DFT results

[PBEsol] Ga4S4SeTe [C2/m], at a pressure of 6 GPa: lattice constant a = 9.866 Å, lattice constant b = 4.191 Å, lattice constant c = 9.874 Å, density = 5.752 g/cm³, mean distance to the nearest neighbour = 2.507 Å, shortest distance from Se to its first shell of neighbours = 2.718 Å
[r2SCAN] WLaSr2O6 [C2/m], biaxially strained by +0.5% in the (001) plane: lattice constant a = 10.18 Å, lattice constant b = 5.975 Å, lattice constant c = 6.014 Å, density = 6.531 g/cm³, mean distance to the nearest neighbour = 2.129 Å, shortest distance from W to its first shell of neighbours = 1.968 Å
[HSE06] BiBa2Li2Sb [Imma], biaxially strained by +1% in the (001) plane: lattice constant a = 7.122 Å, lattice constant b = 7.120 Å, lattice constant c = 15.18 Å, density = 5.346 g/cm³, mean distance to the nearest neighbour = 3.125 Å, shortest distance from Bi to its first shell of neighbours = 3.005 Å
[PBEsol] Ni5Pd [P-62m]: lattice constant a = 4.351 Å, lattice constant c = 4.092 Å, density = 9.896 g/cm³, mean distance to the nearest neighbour = 2.480 Å
[HSE06] Hg4CdMg2Te7 [R3m]: lattice constant a = 4.628 Å, lattice constant c = 78.98 Å, density = 6.313 g/cm³, mean distance to the nearest neighbour = 2.823 Å
[r2SCAN] InNbHfC [P-3m1]: lattice constant a = 3.247 Å, lattice constant c = 14.61 Å, density = 9.918 g/cm³, mean distance to the nearest neighbour = 2.432 Å
[PBEsol] TiIn2RbCl6 [R3], biaxially strained by +0.75% in the (0001) plane: lattice constant a = 7.554 Å, lattice constant c = 18.43 Å, density = 3.149 g/cm³, mean distance to the nearest neighbour = 2.614 Å, shortest distance from In to its first shell of neighbours = 3.056 Å, longest distance from In to its first shell of neighbours = 3.218 Å
[PBEsol] MgCa4Sr [P4/mmm]: lattice constant a = 4.009 Å, lattice constant c = 14.59 Å, density = 1.928 g/cm³, mean distance to the nearest neighbour = 3.644 Å
[r2SCAN] Bi4In2CuAu [P3m1], biaxially strained by +0.5% in the (0001) plane: lattice constant a = 4.550 Å, lattice constant c = 12.31 Å, density = 9.972 g/cm³, mean distance to the nearest neighbour = 2.925 Å, shortest distance from In to its first shell of neighbours = 2.898 Å, longest distance from In to its first shell of neighbours = 3.471 Å
[r2SCAN] NaLa2TaO6 [P21/c], +1.6% biaxial strain in the (100) plane: lattice constant a = 5.661 Å, lattice constant b = 6.066 Å, lattice constant c = 10.04 Å, density = 6.779 g/cm³, mean distance to the nearest neighbour = 2.111 Å, shortest distance from La to its first shell of neighbours = 2.376 Å
[r2SCAN] V2Ti2C3 [R3m], at a pressure of 6 GPa: lattice constant a = 2.983 Å, lattice constant c = 28.23 Å, density = 5.348 g/cm³, mean distance to the nearest neighbour = 2.041 Å, shortest distance from C to its first shell of neighbours = 1.967 Å, longest distance from C to its first shell of neighbours = 2.222 Å
[r2SCAN] In4As3Sb [P-4m2]: lattice constant a = 4.405 Å, lattice constant c = 12.43 Å, density = 5.547 g/cm³, mean distance to the nearest neighbour = 2.680 Å
[r2SCAN] GaWP [C2], biaxially strained by +3% in the (001) plane: lattice constant a = 4.700 Å, lattice constant b = 9.134 Å, lattice constant c = 6.314 Å, density = 10.47 g/cm³, mean distance to the nearest neighbour = 2.478 Å, shortest distance from P to its first shell of neighbours = 2.421 Å
[PBEsol] BeLi2SiTe4 [P1]: lattice constant a = 7.252 Å, lattice constant b = 7.337 Å, lattice constant c = 8.883 Å, density = 4.114 g/cm³, mean distance to the nearest neighbour = 2.459 Å
[r2SCAN] Au2NiCo3Mn2N [Fmm2], biaxially strained by -1.5% in the (001) plane: lattice constant a = 7.280 Å, lattice constant b = 7.663 Å, lattice constant c = 7.816 Å, density = 11.47 g/cm³, mean distance to the nearest neighbour = 2.115 Å, shortest distance from Co to its first shell of neighbours = 1.954 Å
[r2SCAN] Ag2Se3 [Immm]: lattice constant a = 2.970 Å, lattice constant b = 8.508 Å, lattice constant c = 8.978 Å, density = 6.625 g/cm³, mean distance to the nearest neighbour = 2.647 Å
[r2SCAN] spinel Fe2CoO4: lattice constant a = 8.442 Å, density = 5.180 g/cm³, mean distance to the nearest neighbour = 1.983 Å, shortest distance from Fe to its first shell of neighbours = 2.036 Å, longest distance from Fe to its first shell of neighbours = 2.036 Å [experiment: a = 8.39 Å (spinel), density = 5.29 g/cm³ (spinel, X-ray density)]
[PBEsol] GaIn2As3 [C2/m], biaxially strained by +2% in the (001) plane: lattice constant a = 5.784 Å, lattice constant b = 5.653 Å, lattice constant c = 16.45 Å, density = 6.471 g/cm³, mean distance to the nearest neighbour = 2.658 Å, shortest distance from Ga to its first shell of neighbours = 2.699 Å
[HSE06+D3] C7H5N [Pc]: lattice constant a = 3.879 Å, lattice constant b = 5.917 Å, lattice constant c = 12.07 Å, density = 1.245 g/cm³, mean distance to the nearest neighbour = 1.135 Å, β of the conventional cell = 96.89 ° [experiment: a = 3.829, b = 6.033, c = 12.139 Å (single crystal, 135 K, single-crystal X-ray diffraction, on the paper's own axes)]
[r2SCAN] MoW4TaAs6 [P3m1], uniaxial strain ∥ [0001]: +0.8%: lattice constant a = 3.039 Å, lattice constant c = 26.51 Å, density = 11.45 g/cm³, mean distance to the nearest neighbour = 2.533 Å, shortest distance from W to its first shell of neighbours = 2.521 Å, longest distance from W to its first shell of neighbours = 2.561 Å
[r2SCAN] Sn2AgTe3 [Immm]: lattice constant a = 4.381 Å, lattice constant b = 6.150 Å, lattice constant c = 13.00 Å, density = 6.903 g/cm³, mean distance to the nearest neighbour = 3.053 Å
[r2SCAN+rVV10] Ge2BiSc3Te8 [Pm], uniaxial strain ∥ [010]: +0.5%: lattice constant a = 7.201 Å, lattice constant b = 4.155 Å, lattice constant c = 14.47 Å, density = 5.873 g/cm³, mean distance to the nearest neighbour = 2.878 Å, shortest distance from Te to its first shell of neighbours = 2.794 Å
[r2SCAN] Ca2Pt2GaSn3 [Cm], at 1.5 GPa: lattice constant a = 10.71 Å, lattice constant b = 4.380 Å, lattice constant c = 7.304 Å, density = 8.683 g/cm³, mean distance to the nearest neighbour = 2.771 Å, shortest distance from Ca to its first shell of neighbours = 2.949 Å
[r2SCAN] ZnCu2O4 [I4_1/a]: lattice constant a = 5.348 Å, lattice constant c = 9.499 Å, density = 6.270 g/cm³, mean distance to the nearest neighbour = 1.872 Å, shortest distance from Cu to another atom = 1.828 Å
[PBEsol] RbTe [Pbam]: lattice constant a = 5.727 Å, lattice constant b = 10.92 Å, lattice constant c = 4.852 Å, density = 4.662 g/cm³, mean distance to the nearest neighbour = 3.185 Å, shortest distance from Rb to its first shell of neighbours = 3.528 Å [experiment: a = 11.151, b = 5.854, c = 4.821 Å (Rietveld refinement of powder diffraction data, on the paper's own axes)]
[r2SCAN] orthorhombic-I ZrO2, biaxially strained by +1.6% in the (001) plane: lattice constant a = 5.183 Å, lattice constant b = 10.26 Å, lattice constant c = 5.215 Å, density = 5.902 g/cm³, mean distance to the nearest neighbour = 2.105 Å, shortest distance from O to its first shell of neighbours = 2.072 Å [experiment: ZrO2 (Pbca): a = 10.086, b = 5.261, c = 5.091 Å (powder, time-of-flight neutron diffraction, on the paper's own axes); unstrained ZrO2 (phase not stated): density = 6.1 g/cm³ (structural zirconia ceramic)]
[r2SCAN] CrMo2W2N5 [P3m1], at a pressure of 5 GPa: lattice constant a = 2.826 Å, lattice constant c = 27.99 Å, density = 11.70 g/cm³, mean distance to the nearest neighbour = 2.129 Å, shortest distance from N to its first shell of neighbours = 2.055 Å, longest distance from N to its first shell of neighbours = 2.213 Å
[r2SCAN] PtNiLa2O6 [P2_1/c], NM calculation: lattice constant a = 5.596 Å, lattice constant b = 5.658 Å, lattice constant c = 9.573 Å, density = 8.474 g/cm³, mean distance to the nearest neighbour = 2.074 Å [experiment: PtNiLa2O6 (P21/c): a = 5.574, b = 5.63 Å (X-ray powder Rietveld, on the paper's own axes)]
[r2SCAN] CdBa2N2 [I4/mmm]: lattice constant a = 4.181 Å, lattice constant c = 13.79 Å, density = 5.718 g/cm³, mean distance to the nearest neighbour = 2.278 Å
[PBEsol] Ga3Co6Fe [P2_1/m], uniaxial strain ∥ [100]: +3%: lattice constant a = 7.128 Å, lattice constant b = 3.920 Å, lattice constant c = 8.392 Å, density = 9.067 g/cm³, mean distance to the nearest neighbour = 2.412 Å, shortest distance from Ga to its first shell of neighbours = 2.408 Å
[PBEsol] PuSi2 [I41/amd] (remark: not the ground state): lattice constant a = 3.937 Å, lattice constant c = 14.00 Å, density = 9.189 g/cm³, mean distance to the nearest neighbour = 2.538 Å [experiment: a = 3.98 Å (α, ThSi2 type), density = 9.08 g/cm³ (ThSi2 type, X-ray density)]
[HSE06] Zn4Cd2MgTe7 [R3m], at a pressure of 1 GPa: lattice constant a = 4.418 Å, lattice constant c = 76.28 Å, density = 5.424 g/cm³, mean distance to the nearest neighbour = 2.676 Å, shortest distance from Te to its first shell of neighbours = 2.640 Å, longest distance from Te to its first shell of neighbours = 2.808 Å